Compound	Symmetry	Theory	Result	measured
Y$_{4}$Sc$_{2}$O$_{9}$	C2/m, no. 12	PBE	density 4.98 g/cm³; energy above competing phases 44 meV/atom; cohesive energy 7.07 eV/atom	-
MnCrCl$_{6}$	C2, no. 5	r2SCAN+U	largest atomic moment 3.81 μB; magnetisation 0.00 T; lead of parallel spins over the best other order -2 meV per magnetic atom	-
VF4	Cmce	r2SCAN+U+rVV10	volume 12.2 Å³ per atom	VF4 (P21/c): volume 12.83 Å³/atom (diffraction)
LuHfHO3	P21	r²SCAN	calculated band gap 4.15 eV	-
Sc$_{5}$MnSi$_{4}$	C2/m, no. 12	PBE	net magnetic moment 0.00 μB per atom	-
Ca$_{4}$ScSbSe$_{4}$	I4/m, no. 87	HSE06	calculated band gap 1.45 eV	-
LiCaLuAu	F$\bar{4}$3m, no. 216	r²SCAN	net magnetic moment 0.00 μB per atom	-
ZnAl$_{2}$S$_{4}$ (zinc aluminum sulfide)	Pc, no. 7	r2SCANh	volume 21.0 Å³ per atom	ZnAl2S4 (Fd-3m): volume 17.88 Å³/atom (diffraction)
Be(HF$_{2}$)$_{2}$	I$\bar{4}$2d, no. 122	PBE	volume 15.0 Å³ per atom	-
LuBi(BO$_{3}$)$_{2}$	P2$_{1}$/m, no. 11	HSE06	calculated least direct gap 5.08 eV	-
LuMgSn	I4/mmm	r²SCAN	calculated band gap 0.00 eV	-
cubic sodium tetraselenoantimonate	I$\bar{4}$3m, no. 217	r²SCAN	electronic permittivity by r2SCAN 5.45	-
Na$_{2}$PbO(OH)$_{2}$	P4/nmm, no. 129	r2SCAN+rVV10	net magnetic moment 0.00 μB per atom	-
ZnMo6S8	P1	r²SCAN	formation energy -0.80 eV per atom	-
Sr2CaWO6	P21/c	PBE	net magnetic moment 0.00 μB per atom	-
EuOs$_{4}$B$_{4}$	P4$_{2}$/n, no. 86	r²SCAN	volume 12.7 Å³ per atom	-